First-principles data

## EuZn2P2 in P-3m1, No. 164
HSE06+D3 results
lattice constant a: 4.019 Å
lattice constant c: 6.853 Å
experiment: a = 4.087 Å (trigonal CaAl2Si2-type, experimental lattice parameter from earlier work)

## AlAs, single point on the r2SCAN geometry
GLLB-SC results
calculated band gap: 2.5 eV
experiment: band gap = 2.16 eV (298 K)

## NiPS3 in C2/m, No. 12, based on the r²SCAN-rVV10 crystal structure
r2SCANh results
calculated band gap: 2.7 eV
experiment: band gap = 1.6 eV (monoclinic, approximate)

## hydroxyl topaz (Al2SiO4(OH)2) in Pnma, No. 62
B3LYP results
formation energy: -2.6 eV/atom